Compound	Symmetry	Theory	Remark	Calculated band-gap energy [eV]	expt.
Cd1 La12 Ni6	Im-3	DFT (r2SCAN)	-	0.00	-
Ac2 Hg1 S4	C2/m	hybrid DFT (HSE06)	-	3.23	-
Ca1 O5 Ti2	Pbam	DFT (r2SCAN)	-	3.10	-
Dy1 Li3 Pd8 Sn4	P4/mmm	DFT (r2SCAN)	4f levels left out	0.00	-
Ag8 Br48 Cs16 Ga1 Sc7	Fm-3m	HSEsol	-	3.07	-
Bi1 Sb1 Se3	Pnma	G0W0 with spin-orbit coupling	-	0.93	-
PbBi2Se4	R-3m	hybrid DFT (HSE06)	-	0.71	band gap = 0.32 eV
Ge1 Se3 Tl2	P-1	hybrid DFT (HSE06)	-	1.60	band gap = 1.7 eV (triclinic)
arsenopyrite-type IrN2	-	r2SCANh	-	1.07	-
chalcopyrite MgSiAs2	-	G0W0 with spin-orbit coupling	-	2.07	band gap = 1.83 eV
Mg1 O4 Ru1	Cmmm	DFT (r2SCAN)	-	0.12	-
alpha-LiAlO2	-	HSE06 with spin-orbit coupling	-	8.44	-